Computed values

We ran PBE0@PBE on monoclinic ordered W₀.₅Mo₀.₅Te₂ (C2/m, monoclinic) and found that its computed band gap is 1.76 eV. Measurements on Se (phase not stated) find a band gap of 1.86 eV (single crystal, indirect). We ran HSE06@PBE on monoclinic Se (C2, monoclinic) and found that its computed band gap is 1.01 eV. When TaNbO5 (Pmc21) is calculated with HSE06 hybrid DFT, the computed band gap is 3.22 eV. Experimentally, MgBi2O6 (P42/mnm) has a band gap of 1.8 eV (powder, optical band gap). When trirutile MgBi₂O₆ is calculated with DFT-LDA, the computed band gap is 0.00 eV. Measurements on GaP (wurtzite, P63mc) find a band gap of 2.13 eV (nanostructure, 4 K). When wurtzite GaP is calculated with GLLB-SC, the computed band gap is 2.27 eV. In the lab, MgGeO3 (Pbca) shows an optical gap of 5.68 eV (polycrystal, 295 K, diffuse reflectance). When monoclinic MgGeO₃ (Cm, monoclinic) is calculated with mBJ, the computed band gap is 1.57 eV. We ran r2SCAN meta-GGA on trigonal TiAsI (P3m1, trigonal) and found that its computed band gap is 0.94 eV. We ran r2SCAN meta-GGA on the (001) surface plane of orthorhombic CoCu₃ (Cmcm, orthorhombic) (d_slab = 7.0 Å) and found that its computed band gap is 0.00 eV. When orthorhombic TiSnO₄ (Cmmm, orthorhombic) is calculated with SCAN, the computed band gap is 2.08 eV. We ran HSE03 on the (11-20) surface of Al2PAs (R3m) (7.9 Å film) and found that its computed band gap is 1.72 eV. When the (100) surface plane of tetragonal YOCl (P4/nmm, tetragonal) (d_slab = 9.8 Å) is calculated with GGA-PBE, the computed band gap is 4.20 eV. We ran HSE06@PBE on the (010) surface plane of monoclinic AlBN₂ (Cm, monoclinic) (d_slab = 8.2 Å) and found that its computed band gap is 3.23 eV.